DFT results

Compound, Space group, Functional, Volume [Å3/atom], experiment
V2WTi, Fm-3m, SevenNet-0 (machine-learned potential), 14.8, -
cubic Nb, Im-3m, MACE-MPA-0 (machine-learned potential), 18.2, volume 17.98 Å³/atom (diffraction)
BN, P-6m2, rev-vdW-DF2, 8.9, BN (F-43m): volume 5.91 Å³/atom (diffraction)
monoclinic AlGa3In2As3P3, Cm, GGA-PBEsol, 23.0, -
tetragonal CdSe, P4/nmm, r2SCAN+D4, 25.1, CdSe (P63mc): volume 28.05 Å³/atom (diffraction)
hexagonal Na3P, -, DFT-LDA, 21.9, "volume 23.32 Å³/atom (165 K, diffraction)"
CoAgAs4, P21/c, GGA-PBEsol, 17.6, -
Hg5S3Se2, R3m, Stillinger-Weber (force field), 26.3, -
rhombohedral Ga2In3P2As3, R3m, PET-OMat-S (machine-learned potential), 26.1, -
2H-InAs, -, GGA-PBEsol, 28.3, InAs (F-43m): volume 27.79 Å³/atom (diffraction)
orthorhombic SnCuAg2, Pmmn, GGA-PBE, 17.9, -
monoclinic Ge2CSi3N8, Pm, r²SCAN, 10.3, -
monoclinic MgCaCl4, C2/m, PBE+D4, 24.8, -
BeTe, F-43m, PET-MAD-S 1.6 (machine-learned potential), 22.6, -
full-Heusler Co2CrSi, -, GGA-PBEsol, 10.8, -
cubic CoSr2H6, Fm-3m, SevenNet-l3i5 (machine-learned potential), 11.6, -
Cu3TaSe2S2, Cmm2, GGA-PBE, 22.6, -
rhombohedral CrCuS2, R3m, PET-OMat-S (machine-learned potential), 16.4, "volume 16.20 Å³/atom (4 K, diffraction)"
GeSb2STe3, R3m, r2SCAN+rVV10, 29.2, -
rhombohedral BiNaS2, R-3m, GGA-PBE, 24.4, -
triclinic Ti2ZrHfS8, P1, GGA-PBE, 18.8, -
triclinic Pb2Li6NaKO8, P1, r²SCAN, 11.9, -
PI3, R-3, PBE+D3(BJ), 35.6, -
monoclinic NiPtGeSi, P2_1/m, GGA-PBE, 14.6, -